Task: estimate the DFT-r2SCAN result for yttrium oxytelluride (P-3m1).
Answer: calculated minimum direct band gap 1.26 eV

Task: estimate the DFT-HSE06 result for NaScSnO4 (Pmc21).
Answer: calculated minimum direct band gap 4.62 eV

Task: estimate the DFT-HSE06 result for suolunite (Ca2Si2O5(OH)2·H2O).
Answer: calculated minimum direct band gap 7.17 eV

In experiments on SrTiN2 (P4/nmm), the band gap is 1.63 eV (polycrystal, optical absorption edge).
Q: What does DFT-HSE06 give for SrTiN2 (P4/nmm)?
A: The calculated minimum direct band gap is 1.96 eV.